Calculated properties

Calculations on Ti3ZrN4 in Imma, #74 with PBEsol yield a D(E) averaged from about 0.4 eV below to about 0.4 eV above E_F of 0.417 states/eV per atom and an energy relative to the P4/mmm ordering of 0.165 meV atom⁻¹.
Calculations on cubic TiCaO3 in Pm-3m, #221 (-1% biaxial strain in the (001) plane) with rigid-ion Morse (force field) yield a strain energy of 2.277 meV atom⁻¹ and a mean in-plane stress (negative in compression) of -3.261 GPa.
Calculations on a sheet of In2GaAlSe6 (+3% biaxial strain in its plane) with HSE06 yield a VBM depth below vacuum of 6.13 eV.
With Stillinger-Weber (force field), we obtain for ZnHgTe2 in R3m, #160 an atomic volume of 30.9 Å3/atom.
With PBEsol, we obtain for Pt3Ta3Ge2Si in P-6, #174 a ρ of 15.41 g cm⁻³, a mean nearest-neighbor separation of 2.491 angstrom, a lattice parameter a of 6.458 angstrom, a c of 3.881 angstrom and a ⟨d⟩ from the Pt site to its 12 NNs of 2.815 angstrom.
Calculations on Co3FeNd2Si4 in P-4m2, #115 with PBE yield an E_f of -0.73 eV atom⁻¹.
Calculations on Ni4Si3Ge in Pm, #6 (-3.6% biaxial strain in the (010) plane) with MACE-MPA-0 (machine-learned potential) yield an atomic volume of 12.3 Å3/atom.
With r2SCAN, we obtain for Ti2Si3C5 in P3m1 an E_f of -0.26 eV atom⁻¹.
Calculations on In3Ga2Al3N8 in Pm with PBEsol yield an atomic volume of 12.4 Å3/atom.
With PBE0@PBE, we obtain for ZnMgSe2 in P3m1, #156 a calculated energy gap of 3.39 eV.
With PBE, we obtain for rock-salt CdS an atomic volume of 20.8 Å3/atom. Experiment gives CdS (F-43m) a volume of 24.81 Å³/atom (diffraction).
Calculations on Cu2Co3 in Immm, #71 (+0.8% uniaxial strain along [100]) with LDA yield a maximum distance from Cu to its first-shell neighbors of 2.466 angstrom and a mean transverse normal strain of -0.255 %.